Simulation summary

formula & symmetry & theory & remark & result & measured \\
\hline
hexagonal La₃CuGeSe₇ & P6₃ & HSE & - & a-axis lattice constant 10.772 Å; lattice parameter c 6.162 Å & a = 10.725 Å (hexagonal) \\
orthorhombic Ba₂SmInTe₅ & Cmc2₁ & B3LYP & - & a-axis lattice constant 4.650 Å; cell length b 21.094 Å; lattice parameter c 14.675 Å & a = 4.535, b = 20.151, c = 14.086 Å (153 K, diffraction, on the paper's own axes) \\
chalcopyrite CuInS₂ & - & B3LYP & - & a-axis lattice constant 5.647 Å; lattice parameter c 11.360 Å & a = 5.51, c = 11.06 Å (experimental value quoted from Hahn et al.) \\
tetragonal LaAuSb₂ & P4/nmm & AM05 & - & a-axis lattice constant 4.421 Å; lattice parameter c 10.344 Å & a = 4.436, c = 10.432 Å (diffraction) \\
full-Heusler Co₂TiSi & - & vdW-DF-cx & - & a-axis lattice constant 5.696 Å & a = 5.743 Å \\
hcp Ru & P6₃/mmc & rev-vdW-DF2 & - & a-axis lattice constant 2.709 Å; lattice parameter c 4.273 Å & a = 2.706, c = 4.282 Å (hcp, 293 K) \\
PbVO3Cl & Pnma & r²SCAN+rVV10 & - & a-axis lattice constant 10.026 Å; cell length b 5.247 Å; lattice parameter c 7.093 Å & a = 10.03, b = 5.273, c = 7.173 Å (295 K, powder X-ray diffraction, on the paper's own axes) \\
orthorhombic Cs₂CdSn₃Se₈ & P2₁2₁2₁ & RPBE & it relaxed far from the starting structure & a-axis lattice constant 8.367 Å; cell length b 15.090 Å; lattice parameter c 19.468 Å & a = 7.934, b = 12.734, c = 18.539 Å (293 K, diffraction, on the paper's own axes) \\